Ruddlesden–Popper Sr3Co2O5Cl2 by PBEsol => lattice constant a 3.801 Å, lattice constant c 24.14 Å, density 5.063 g/cm³, mean distance to the nearest neighbour 2.228 Å, shortest distance from Co to its first shell of neighbours 1.825 Å, longest distance from Co to its first shell of neighbours 1.917 Å; vs expt.: a = 3.891, c = 23.875 Å (diffraction)
CdAg [Pm-3m] by PBEsol+U => volume 18.2 Å³/atom; vs expt.: volume = 18.46 Å³/atom (diffraction)
Tl3VSe4 [I-43m], biaxially strained by -4.5% in the (001) plane by PBEsol => volume 26.4 Å³/atom
MgZnCl4 [P-4m2] by LDA => volume 22.0 Å³/atom
Hf2CAl [Imm2] by r2SCAN => density 10.62 g/cm³, mean distance to the nearest neighbour 2.262 Å, lattice constant a 3.139 Å, lattice constant b 7.791 Å, lattice constant c 5.064 Å, mean distance from the Al site to its 2 nearest neighbours 2.128 Å; vs expt.: Hf2CAl (P63/mmc): density = 9.94 g/cm³ (theoretical density from lattice parameters)
ZnAl2SiN4 [Pm] by PBEsol => mean distance from the Si site to its 4 nearest neighbours 1.781 Å
S [P3221] by PBE (remark: without LO-TO splitting) => top optical phonon 487 cm-1; vs expt.: S (Fddd): highest zone-centre phonon = 476.8 cm⁻¹ (vibrational spectroscopy below 20 K)
LiTiV2O6 [Cm] by PBE => largest spin moment on one atom 1.664 μB
Co6Cu [R-3m], biaxially strained by -2% in the (0001) plane by PBEsol => lattice constant a 2.406 Å, lattice constant c 42.84 Å, density 9.674 g/cm³, mean distance to the nearest neighbour 2.406 Å, shortest distance from Co to its first shell of neighbours 2.406 Å, longest distance from Co to its first shell of neighbours 2.531 Å
Ge3Si3N8 [C2], +0.5% axial strain in the [100] direction by PBE => longest distance from Ge to its first shell of neighbours 1.881 Å, mean transverse strain -0.123 %
GeSi2N4 [Pm] by GFN1-xTB (tight binding) (remark: doubtful) => mean electron mass 1.32 m_e
Ga5AlAs6 [R3] by PBEsol => density 5.021 g/cm³, mean distance to the nearest neighbour 2.450 Å, lattice constant a 6.918 Å, lattice constant c 19.75 Å, mean distance from the As site to its 4 nearest neighbours 2.454 Å
CdGe2SiTe5 [P3m1], -0.8% biaxial strain in the (0001) plane by PBE => density of states within about 0.2 eV of the Fermi level 0.572 states/eV per atom
MgZrBi2 [R-3m], +0.5% uniaxial strain along [0001] by PBEsol => mean transverse strain -0.201 %
Ru3Ni [Cmc21], -1% axial strain in the [001] direction by PBE => computed band gap 0.00 eV
oP10-CrB4 by MACE-MPA-0 (machine-learned potential) => volume 7.5 Å³/atom; vs expt.: CrB4 (Immm): volume = 7.48 Å³/atom (293 K, diffraction)